orthorhombic TaNb3N4 (Cmmm, orthorhombic)
functional: RPBE
remark: doubtful: it includes the strain energy of another functional's geometry
E_form: -0.97 eV/atom

orthorhombic GeSe (germanium selenide) (Ibam, orthorhombic)
functional: LDA
remark: doubtful: it includes the strain energy of another functional's geometry
relative energy (rocksalt phase = 0): 123.5 meV/atom

Sn2GeSi2 (Imm2)
functional: r2SCAN
electronic density of states near the Fermi level (within about 0.2 eV): 0.037 states/eV per atom

cubic Au (gold) (Fm-3m, cubic)
functional: BLYP
V/N: 19.0 Å^3/atom
experiment: volume 16.88 Å³/atom (293 K, diffraction)

Bi3SbTe6, two-dimensional (2D) nanosheet, in-plane ε_xx = ε_yy = +3%
functional: PBE+D3(BJ)
directionally averaged hole effective mass (harmonic mean): 0.571 m_0
strain energy: 13.44 meV/atom
average in-plane stress (tensile positive): 2.081 N/m

monoclinic Li2Ni2TiO5 (C2, monoclinic)
functional: PBE+U
highest spin magnetic moment among all atomic sites: 1.760 Bohr magnetons

cubic KCaHfNbO6 (F-43m, cubic)
functional: LDA
remark: doubtful
directionally averaged hole effective mass (harmonic mean): 1.345 m_0

InNiZrF7 (Cmcm)
functional: PBE+U
a: 6.570 angstrom
lattice constant b: 11.33 angstrom
unit-cell edge length c: 8.092 angstrom